- LiRbS in Pnma: time-dependent r²SCAN main EELS peak energy (TDDFT) 21.6 eV
- SiSe2 in R3: r2SCAN meta-GGA V/N 29.3 Å³ per atom; vs expt.: SiSe2 (Ibam): volume 28.25 Å³/atom (diffraction)
- HfBa2S4 in I4/mmm: r²SCAN+rVV10 E_form -2.27 eV atom⁻¹
- Ti3ZrC2F4 in Pm: r²SCAN+rVV10 V/N 11.6 Å³ per atom
- CuCl in I4_1/amd: HSE06 hybrid DFT calculated minimum vertical gap between the valence and conduction bands 3.00 eV; vs expt.: CuCl (F-43m): band gap 3.31 eV
- α-GeSe in Pnma: optB86b-vdW E_form -0.25 eV atom⁻¹; vs expt.: formation enthalpy -50.3 kJ/mol (298.15 K)
- Sr2SnI6 in R-3m: r2SCAN meta-GGA high-frequency dielectric constant ε∞ 4.20
- TiTeSe in F-43m: r2SCAN meta-GGA density 5.44 g/cc, cohesive energy per atom 4.19 eV atom⁻¹, DOS at the Fermi level 0.142 per eV per atom; vs expt.: TiTeSe (CdI2 type, P-3m1): density 5.79 g/cm³ (X-ray diffraction)
- Ti6K2O13 in C2/m: r²SCAN, on the structure from HSE06 ion-clamped dielectric constant from the r2SCAN meta-GGA 3.65
- CaNiGaGe in Cmcm: r2SCAN meta-GGA volume-normalized absorption cross-section of a small spherical particle in water, averaged over λ = 700–1350 nm 7.7 μm² per μm³, volume-normalized absorption cross-section of a small spherical particle in water, averaged over λ = 400–700 nm 21.5 μm² per μm³
- RuMg2H6 in Fm-3m: G0W0 with spin-orbit coupling calculated Eg 4.69 eV
- CoNiGd2O6 in R-3: r²SCAN+U (remark: the magnetic order is undecided) largest site-resolved magnetic moment 6.86 Bohr magnetons, μ0M 1.84 T, ferromagnetic stabilization energy relative to the lowest competing magnetic order 1 meV per magnetic atom
- SnAg2CaPo4 in I-42m: r²SCAN with spin-orbit coupling signed inversion gap at the r2SCAN level (positive if normal, negative if inverted) -0.25 eV
- CuBaGeF in P4/nmm, wavelength: 633, thickness: 10: PBEsol, from the optical spectrum ωp,intra 3.89 eV
- K2PbF6 in P-3m1: r2SCAN meta-GGA net spin moment 0.00 μB/atom
- Heusler SnCuNi2: r2SCAN meta-GGA density 9.61 g/cc, decomposition energy ΔEd (compound minus competing phases) 39 meV atom⁻¹, cohesive energy per atom 4.21 eV atom⁻¹, DOS at the Fermi level 0.51 per eV per atom